MgAg2SnTe4 in No. 82; AM05; calculated band gap: 0.31 eV
In6AlP7 in No. 119; PBEsol; energy of formation: -0.25 eV/atom
MgRh3B in Amm2; SCAN (remark: doubtful: it includes the strain energy of another functional's geometry); energy of formation: -0.43 eV/atom
Mg2PbS3 in No. 164; PBEsol; elastic Debye temperature: 353.6 K
Sr3Lu4O9 in No. 155; MACE-MPA-0+D3(BJ) (machine-learned potential); energy of formation: -3.55 eV/atom
hexagonal Pd2Ge in No. 189; PBEsol; energy of formation: -0.58 eV/atom
ordered Hf0.25Zr0.75Ta0.5Nb0.5Ge in No. 5; r²SCAN; mean distance from Zr to its 5 nearest neighbours: 2.805 Å; mean distance from Hf to its 5 nearest neighbours: 2.803 Å
Co3PtN in No. 221, +2% isotropic strain within the (001) plane; HSE06; calculated band gap: 0.00 eV
ordered Mg0.75Cd0.25Se in No. 166; PBEsol; density: 4.997 g/cm³; mean distance to the nearest neighbour: 2.742 Å; lattice constant a: 3.891 Å; lattice constant c: 38.11 Å; mean distance from the Cd site to its 6 nearest neighbours: 2.799 Å
NaMgAs in No. 216; rSCAN; volume: 22.9 Å³/atom; vs observed: NaMgAs (P4/nmm): volume = 23.26 Å³/atom (diffraction)
B3 MgSe, +2.4% isotropic strain within the (111) plane; PET-OMAD-S (machine-learned potential); energy relative to the unstrained cell: 6.073 meV/atom; mean in-plane stress, positive in tension: 1.608 GPa
ErMnFe4 in F-43m; PBEsol; density of states within about 0.2 eV of the Fermi level: 1.680 states/eV per atom; spin polarisation near the Fermi level: -35.51 %; largest spin moment on one atom: 3.334 μB